When CaY₃Mg₈ (space group P3m1) is calculated with r²SCAN, the E_f is -0.1 eV/atom.
When Zr₂Co (space group Immm) is calculated with r²SCAN, the E_f is -0.1 eV/atom. In the lab, Zr2Co (I4/mcm) shows a formation enthalpy of -0.274 eV per atom (by direct synthesis calorimetry).
We ran r2SCAN+U on YCrW2O8 (space group P2/c) and found that its E_f is -2.5 eV/atom.
When Al₂TiBr₈ (space group C2/c) is calculated with r2SCAN+U+rVV10, the E_f is -1.3 eV/atom.
When Zr₃TaSe₈ (space group R-3m) is calculated with r2SCAN+rVV10, the E_f is -1.4 eV/atom.
We ran r²SCAN on Li₂Cu₂ZrSe₄ (space group C2/m) and found that its E_f is -1.1 eV/atom.
We ran r²SCAN on NbNi6Al (space group P-6m2) and found that its E_f is -0.3 eV/atom.
We ran r2SCAN+rVV10 on Ba₂MnPaS₅ (space group Cmc2₁) and found that its E_f is -2.0 eV/atom.